First-principles data

orthorhombic ordered AlSb₀.₂₅As₀.₇₅ (Amm2) by GGA-PBE → energy of formation -0.4 eV/atom
rhombohedral HfSiC₂ (R3m) by DFT-LDA → volume 13 Å³/atom
hexagonal FeI₃O₉ (P6₃), +2.4% axial strain in the [0001] direction by SevenNet-0 (machine-learned potential) (remark: not the ground state) → energy relative to the unstrained cell 0.599 meV/atom, uniaxial stress, positive in tension 0.466 GPa
trigonal ordered HgS₀.₂₅Se₀.₂₅Te₀.₅ (P3m1) by MACE-MPA-0 (machine-learned potential) → volume 33 Å³/atom
D1a WNi₄ by WC → density of states within about 0.2 eV of the Fermi level 0.904 states/eV per atom
tetragonal ordered Ta₀.₅Nb₀.₅Te₄ (P422) by GGA-PBEsol → elastic constant C44 13.95 GPa
B6P (R-3m), at 6 GPa by PET-OMat-S (machine-learned potential) → lowest optical phonon at the zone centre (negative if imaginary) 333.8 cm⁻¹
Pt3NiGe2Si2 (Pm) by GGA-PBE → density of states within about 0.2 eV of the Fermi level 0.282 states/eV per atom
orthorhombic ordered In₀.₅Al₀.₅P₀.₅As₀.₅ (Pmm2) by GGA-PBEsol → calculated band gap 1.0 eV
ε-tantalum mononitride (P6̄2m), ε_biax = +1.5% in the (101̄0) plane by GGA-PBE → density of states within about 0.2 eV of the Fermi level 0.104 states/eV per atom, energy relative to the unstrained cell 9.713 meV/atom, mean in-plane stress, positive in tension 8.907 GPa
CrPS4 (C2/m) by DFT-LDA → mean electron mass 1.26 m_e
monoclinic TaNbO₅ (P2/m), ε_biax = +1% in the (100) plane by r2SCAN meta-GGA → hole mass (harmonic mean over directions) 1.762 m_e, energy relative to the unstrained cell 2.382 meV/atom, mean in-plane stress, positive in tension 3.393 GPa
orthorhombic ordered NaBiS₁.₅Se₀.₅ (Imm2), +0.8% axial strain in the [001] direction by GGA-PBE → energy relative to the unstrained cell 0.176 meV/atom, uniaxial stress, positive in tension 0.372 GPa
orthorhombic InCuO (Cmme), pressure: 5 GPa by revPBE → density of states within about 0.2 eV of the Fermi level 0.141 states/eV per atom
orthorhombic Na₃Ag₃P₂ (Pmmm) by GGA-PBEsol → energy of formation 0.1 eV/atom
rhombohedral Zr₂WSiO₈ (R3m) by GGA-PBEsol (remark: doubtful: a missing or small moment may come from starting with too little spin, or none) → density of states within about 0.4 eV of the Fermi level 0.347 states/eV per atom
Ba2Ta2O7 (Imma), +2.25% biaxial strain in the (010) plane by PET-MAD-S 1.6 (machine-learned potential) → volume 15 Å³/atom
NaRb3H4 (Pmmm), -0.5% uniaxial strain along [010] by GGA-PBE → calculated smallest direct gap 2.384 eV
monoclinic ordered SnS₀.₇₅Te₁.₂₅ (Pm), cell parameters taken from W₄S₃Te₅ by r²SCAN+D3(BJ) → mean distance to the nearest neighbour 2.616 Å, mean distance from the Sn site to its 8 nearest neighbours 3.014 Å
tetragonal NiSi₃P₄ (I4̄2m), ε_biax = -0.75% in the (110) plane by GGA-PBEsol → energy relative to the unstrained cell 1.422 meV/atom, mean in-plane stress, positive in tension -1.731 GPa
β-Mn2V2O7 (C2/m) by B3LYP → largest spin moment on one atom 4.429 μB; vs expt.: Mn2V2O7 (alpha, triclinic, P-1): ordered moment = 5.19 μB (single crystal, for Mn, 4 K, single-crystal neutron diffraction refinement)
hcp copper (P6₃/mmc) by GFN1-xTB (tight binding) → lowest optical phonon at the zone centre (negative if imaginary) 66.40 cm⁻¹
orthorhombic BiPb₂TaO₆ (Amm2) by GGA-PBE (remark: without LO-TO splitting) → top optical phonon 796 cm-1
orthorhombic Na₂CuP (Cmcm) by PET-OMat-S (machine-learned potential) → volume 20 Å³/atom; vs expt.: volume = 20.05 Å³/atom (diffraction)